Calculations on NaSmGeO4 (Pnma) with DFT-HSE06 (remark: 4f levels left out) yield a theoretical band-gap energy of 5.4 eV. Calculations on C12H16N2O5 (P-1, #2) with DFT-HSE06 yield a theoretical band-gap energy of 4.4 eV. With DFT-HSE06, we obtain for RbBa2USe5 (Immm, #71) a theoretical band-gap energy of 1.6 eV. With DFT-HSE06, we obtain for SnSb6Te10 (R-3m, #166) a theoretical band-gap energy of 0.4 eV. With DFT-HSE06, we obtain for C12H12O3SeW (P-1, #2) a theoretical band-gap energy of 2.9 eV. With DFT-HSE06, we obtain for Rb2Hg3Te2 (C2/m, #12) a theoretical band-gap energy of 0.7 eV. With DFT-HSE06, we obtain for ScSBr (Pmmn, #59) a theoretical band-gap energy of 3.1 eV. Calculations on CH9Cl2N5 (P21/c) with DFT-HSE06 yield a theoretical band-gap energy of 6.3 eV. Calculations on Tl2CrO4 (C2/m, #12) with DFT-HSE06 yield a theoretical band-gap energy of 3.1 eV. Calculations on YIrZn (Pnma) with DFT-r2SCAN yield a theoretical band-gap energy of 0.0 eV. With DFT-r2SCAN, we obtain for La2Pt4Zn3Ge (P-4m2, #115) a theoretical band-gap energy of 0.0 eV. With DFT-HSE06, we obtain for K6U5V2O23 (P21/c, #14) a theoretical band-gap energy of 3.8 eV. With DFT-HSE06, we obtain for C3H9In (R-3) a theoretical band-gap energy of 5.0 eV. With DFT-HSE06, we obtain for C6H5O2N (P-1, #2) a theoretical band-gap energy of 4.3 eV. With DFT-HSE06, we obtain for perovskite RbCuF3 (I4/mcm, #140) a theoretical band-gap energy of 4.6 eV. With DFT-HSE06, we obtain for Ba2TeS (P4/mmm) a theoretical band-gap energy of 2.5 eV. With DFT-HSE06, we obtain for Rb3Tl3ZnF8 (R-3m) a theoretical band-gap energy of 4.8 eV. With DFT-r2SCAN, we obtain for CaNi2Sb2 (I4/mmm) a theoretical band-gap energy of 0.0 eV. With DFT-HSE06, we obtain for W3Te4Se2 (P3m1, #156) a theoretical band-gap energy of 0.7 eV. With GW (G0W0@r²SCAN), we obtain for LaOS (Cmce) a theoretical band-gap energy of 3.1 eV. Measurements on LaOS (Cmce) find a band gap of 2.56 eV (powder, diffuse reflectance). With DFT-HSE06, we obtain for AgTaO3 (Pnma) a theoretical band-gap energy of 3.4 eV. With DFT-HSE06, we obtain for USeI (Pmmn, #59) a theoretical band-gap energy of 1.6 eV. With DFT-HSE06, we obtain for Tl3Y2PuSe6 (C2/m) a theoretical band-gap energy of 1.8 eV. With DFT-HSE06, we obtain for YSc(BO3)2 (R-3, #148) a theoretical band-gap energy of 6.6 eV.